| Crystal | Space group | Method | Remark | Highest zone-center phonon frequency [cm-1] | experiment |
|---|---|---|---|---|---|
| K4P2Zn | R-3m | PET-OMat-S (machine-learned potential) | without LO-TO splitting | 399 | highest zone-centre phonon 415 cm⁻¹ (powder, far-infrared absorption) |